Simulation summary

GFN1-xTB (tight binding) run on W3MoS2Se6 (P3m1, no. 156), -3% strain along [1-100], no Poisson relaxation finished: energy relative to the unstrained cell = 9.761 meV/atom, uniaxial stress, positive in tension = -5.859 GPa
GGA-PBEsol run on TiZn2 (Fd-3m, no. 227) finished: density = 6.845 g/cm³, mean distance to the nearest neighbour = 2.627 Å, lattice constant a = 7.025 Å, mean distance from the Ti site to its 16 nearest neighbours = 2.945 Å
r²SCAN run on Cd3BiPAs2 (P-6m2) finished: density of states within about 0.2 eV of the Fermi level = 0.156 states/eV per atom
GGA-PBEsol run on Al2ScN3 (P3m1, no. 156), uniaxial strain ∥ [1-100]: +3% finished: lattice constant a = 3.304 Å, lattice constant c = 15.22 Å, density = 3.313 g/cm³, mean distance to the nearest neighbour = 1.923 Å, shortest distance from N to its first shell of neighbours = 1.884 Å, longest distance from N to its first shell of neighbours = 2.146 Å
GGA-PBE run on Cd2SSe (Cm, no. 8), ordering with Cm symmetry, 50% of pairs unlike finished: energy relative to the Cm order with 44% unlike pairs = -1.005 meV/atom
GGA-PBEsol run on Mn4InAlB4 (Cmmm, no. 65), without spin polarization finished: lattice constant a = 2.848 Å, lattice constant b = 11.86 Å, lattice constant c = 5.674 Å, density = 7.013 g/cm³, mean distance to the nearest neighbour = 2.021 Å
GFN1-xTB (tight binding) run on SnGeSi8 (R3m, no. 160) finished: lowest optical phonon at the zone centre (negative if imaginary) = 38.94 cm⁻¹
PET-OMat-S (machine-learned potential) run on ScIn2Al2N5 (C2/m, no. 12) (remark: without LO-TO splitting) finished: highest zone-center phonon frequency = 687 cm-1
r²SCAN run on Al7P3As2Sb2 (R3m, no. 160), -3% biaxial strain parallel to (0001) finished: strain normal to the (0001) plane = 1.514 %
GGA-PBEsol run on KI (Pm-3m) (remark: without LO-TO splitting) finished: highest zone-center phonon frequency = 75 cm-1; vs measured: KI (Fm-3m): highest zone-centre phonon 101 cm⁻¹ (film, far-infrared transmission)
PBE+D2 run on FeCoNi2 (R-3m, no. 166) (remark: doubtful: it includes the strain energy of another functional's geometry) finished: formation energy = 0.00 eV/atom
PBE+D3(BJ) run on Ga2TeSe (P-6m2, no. 187), P = 2 GPa finished: computed smallest direct gap = 0.263 eV; vs measured: GaTe0.5Se0.5 (alloy, monoclinic, C2/m): band gap 1.8 eV (nanostructure, photoluminescence)